Computed values

4H-BaCrO₃ [P6₃/mmc], Lu incorporated on the Ba sublattice (LuBa) (site 1 of 2), 1 in 8
functional: r2SCAN
remark: not the ground state
DOS within ~0.4 eV of EF: 0.414 states/eV per atom
spin polarisation in the vicinity of the Fermi level: 100 %
total spin moment per cell: 17 μ_B
largest atomic spin magnetic moment: 2.345 μ_B

MnNi₂Al₄ [R3̄m]
functional: HISS
DOS within ~0.4 eV of EF: 0.196 states/eV per atom
spin polarisation in the vicinity of the Fermi level: 31.78 %
largest atomic spin magnetic moment: 3.875 μ_B

MoRh₂ [Pnma]
functional: PET-OMat-S (machine-learned potential)
V/N: 14.5 A^3/atom

Al₂SiO₅ [Pnnm], Sb incorporated on the Si sublattice (SbSi), 1 in 4
functional: AM05
remark: doubtful: differences from other cells or methods may come from unequal k-meshes, smearings or other settings
largest atomic spin magnetic moment: 0.211 μ_B

fluorite-type PtSn₂ [Fm3̄m], Pd incorporated on the Sn sublattice (PdSn), 1 in 16
functional: r2SCAN
DOS within ~0.4 eV of EF: 0.352 states/eV per atom

In5P2As3 [C2]
functional: HSE06
theoretical bandgap energy: 0.74 eV
observed: In5P2As3 (alloy, F-43m): band gap 0.79 eV (film, 77 K, photoluminescence)

Zr₄TaN₄ [I4/m], neutral Ta vacancy defect (VTa), 36-atom cell, from the pure elements
functional: r2SCAN+SOC
remark: doubtful: it includes the strain energy of another functional's geometry
formation energy: 2.40 eV

Ba₂LaTaO₆ [C2/m]
functional: r2SCAN
V/N: 16.2 A^3/atom